DFT results

We ran HSE06 on Rb7BiO2 (rubidium bismuth oxide) (Cmmm) and found that its calculated VBM–CBM gap is 0.17 eV.
We ran r²SCAN on Ag5Au2Sn (Pbam) and found that its calculated VBM–CBM gap is 0.00 eV.
When EuPd2Sb2 (europium palladium antimonide) (P4/nmm) is calculated with HSE06, the calculated VBM–CBM gap is 0.00 eV. Experiment gives it a band gap of 0 eV (metallic, no gap).
When the Sr-Pt-Cu compound SrPt2Cu3 (P6/mmm) is calculated with r²SCAN, the calculated VBM–CBM gap is 0.00 eV.
When Y2O3 (Pbca) is calculated with HSE06, the calculated VBM–CBM gap is 6.10 eV. Experiment gives Y2O3 (Ia-3) a band gap of 5.6 eV (approximate value).
We ran HSE06 on EuRuCdH6 (europium ruthenium cadmium hydride) (F-43m) and found that its calculated VBM–CBM gap is 1.74 eV.
We ran r²SCAN on V4SiSb2 (I4/mcm) and found that its calculated VBM–CBM gap is 0.00 eV.
We ran HSE06 on K4V2O5S2 (C2/m) and found that its calculated VBM–CBM gap is 2.79 eV.